Computed values

Q: What does DFT-LDA give for MnTiO4 (Cmmm, orthorhombic) (remark: not the ground state)?
A: The largest spin moment on one atom is 2.599 μB.

Q: What does r2SCAN meta-GGA give for CrF3 (R-3c, rhombohedral)?
A: The largest spin moment on one atom is 2.863 μB.
Experimentally, CrF3 (R-3c) has an ordered moment of 3 μB (for Cr, 4.2 K).

Q: What does PBE+U give for BaMn3Ni4O12 (Im-3, cubic)?
A: The largest spin moment on one atom is 3.900 μB.

Task: estimate the DFT (PBE) result for Sr3HfMn2O9 (P4/mmm) (remark: not the ground state).
Answer: largest spin moment on one atom 2.711 μB

Q: What does DFT (PBE) give for Y2Ni3P5 (Ibam, orthorhombic)?
A: The largest spin moment on one atom is 0.000 μB.

Task: estimate the DFT (PBEsol) result for Ni (Fm-3m, cubic) (magnetic moments reversed on every other (111) plane).
Answer: largest spin moment on one atom 0.205 μB and energy relative to the ferromagnetic start 51.01 meV per Ni atom
Measurements on Ni (Fm-3m) find an ordered moment of 0.6 μB (for Ni, reduced to saturation at 0 K).

Task: estimate the DFT (PBE) result for CdMnSe2 (C2/m, monoclinic) (under biaxial strain of -1% in the (010) plane).
Answer: largest spin moment on one atom 4.566 μB

Q: What does PBE+U give for Tl2InCrF6 (Fm-3m)?
A: The largest spin moment on one atom is 2.950 μB.